Computed values

* InGaN2 in P-4m2, +3.6% shear strain between [110] and [001]: PBE (remark: without LO-TO splitting) top optical phonon 590 cm⁻¹
* Hg3SSeTe in Imm2: Stillinger-Weber (force field) (remark: without LO-TO splitting) top optical phonon 333 cm⁻¹
* diniobium pentoxide in Pmmn, no. 59: PBEsol (remark: without LO-TO splitting) top optical phonon 968 cm⁻¹ [experiment: Nb2O5 (H, P2/m): highest zone-centre phonon = 995 cm⁻¹ (298 K)]
* CoPt2Cu in R3m: EAM (force field) (remark: without LO-TO splitting) top optical phonon 266 cm⁻¹
* γ-TiAl in P4/mmm, -2.4% biaxial strain in the (100) plane: LDA (remark: without LO-TO splitting) top optical phonon 340 cm⁻¹
* trimagnesium diphosphide in P-3m1, no. 164: SevenNet-0 (machine-learned potential) (remark: without LO-TO splitting) top optical phonon 318 cm⁻¹
* CsCl-type AgLa: PBE (remark: without LO-TO splitting) top optical phonon 95 cm⁻¹
* ordered MoS$_{1.5}$Te$_{0.5}$ in P3m1, no. 156, +1.5% uniaxial strain along [0001], other dimensions held: PBE+D3(BJ) (remark: without LO-TO splitting) top optical phonon 451 cm⁻¹
* C$_3$Hf$_2$NZr$_2$ in R-3m, no. 166: PET-MAD-S 1.6 (machine-learned potential) (remark: without LO-TO splitting) top optical phonon 648 cm⁻¹
* SrBaHfTiO6 in P4/mmm: PBEsol (remark: without LO-TO splitting) top optical phonon 799 cm⁻¹
* N$_5$Sc$_4$Y in C2/m, no. 12: r2SCAN (remark: without LO-TO splitting) top optical phonon 629 cm⁻¹
* CsCdAs3O6 in R3: MACE-MPA-0+D3(BJ) (machine-learned potential) (remark: without LO-TO splitting) top optical phonon 784 cm⁻¹
* FePtSe$_2$ in P-3m1, no. 164: MACE-MPA-0 (machine-learned potential) (remark: without LO-TO splitting) top optical phonon 161 cm⁻¹
* InGaS2 in P3m1: PET-OMat-S+D3(BJ) (machine-learned potential) (remark: without LO-TO splitting) top optical phonon 330 cm⁻¹
* Ga$_2$InO$_6$Sc in R3, no. 146: MACE-MPA-0 (machine-learned potential) (remark: without LO-TO splitting) top optical phonon 613 cm⁻¹
* ordered Cd$_{0.5}$Zn$_{0.5}$SiO$_3$ in R3, no. 146: MACE-MPA-0 (machine-learned potential) (remark: without LO-TO splitting) top optical phonon 749 cm⁻¹
* ordered Cd$_{0.75}$Zn$_{0.25}$Se in R-3m, no. 166: PET-OMat-S (machine-learned potential) (remark: without LO-TO splitting) top optical phonon 159 cm⁻¹
* AlO$_6$ScY$_2$ in P-6m2, no. 187: LDA (remark: without LO-TO splitting) top optical phonon 854 cm⁻¹
* gallium monoselenide, ultrathin sheet: MACE-MPA-0 (machine-learned potential) (remark: without LO-TO splitting) top optical phonon 281 cm⁻¹
* La$_2$P$_2$TeZn in P-6m2, no. 187: PBE (remark: without LO-TO splitting) top optical phonon 417 cm⁻¹
* ordered Mg$_2$Ge$_{0.5}$Si$_{0.5}$O$_4$ in F-43m, no. 216: MACE-MPA-0 (machine-learned potential) (remark: without LO-TO splitting) top optical phonon 745 cm⁻¹
* ScAlN2 in Pna21, -2.25% biaxial strain in the (100) plane, other dimensions held: PBEsol (remark: without LO-TO splitting) top optical phonon 777 cm⁻¹
* 4H-ZnS in P63mc, -0.8% biaxial strain in the (0001) plane: PBE (remark: without LO-TO splitting) top optical phonon 327 cm⁻¹ [experiment: unstrained ZnS (F-43m): highest zone-centre phonon = 277 cm⁻¹ (Raman scattering at room temperature)]
* ordered Ta$_{0.5}$Nb$_{0.5}$C in Pmm2, no. 25: PET-OMat-S (machine-learned potential) (remark: without LO-TO splitting) top optical phonon 553 cm⁻¹
* Ag$_3$As$_4$Eu$_4$In in P-6m2, no. 187: MACE-MPA-0 (machine-learned potential) (remark: without LO-TO splitting) top optical phonon 202 cm⁻¹
* AlBN$_2$ in P3m1, no. 156: PBE (remark: without LO-TO splitting) top optical phonon 1125 cm⁻¹
* BrCl$_2$K$_3$ in P-3m1, no. 164: PBEsol (remark: without LO-TO splitting) top optical phonon 130 cm⁻¹
* Mo$_6$Te$_8$Tl in R-3, no. 148: PET-OMat-S (machine-learned potential) (remark: without LO-TO splitting) top optical phonon 267 cm⁻¹
* ordered Cd$_{0.5}$Hg$_{0.5}$Te in P3m1, no. 156, at 1 GPa: MACE-MPA-0+D3(BJ) (machine-learned potential) (remark: without LO-TO splitting) top optical phonon 144 cm⁻¹
* AlN$_6$Sc$_5$ in P31m, no. 157: PET-OMat-S (machine-learned potential) (remark: without LO-TO splitting) top optical phonon 651 cm⁻¹
* RuNiBi2 in P-3m1: vdW-DF-C09 (remark: without LO-TO splitting) top optical phonon 192 cm⁻¹
* AlBPSb in R3m, no. 160: PET-OMAD-S (machine-learned potential) (remark: without LO-TO splitting) top optical phonon 669 cm⁻¹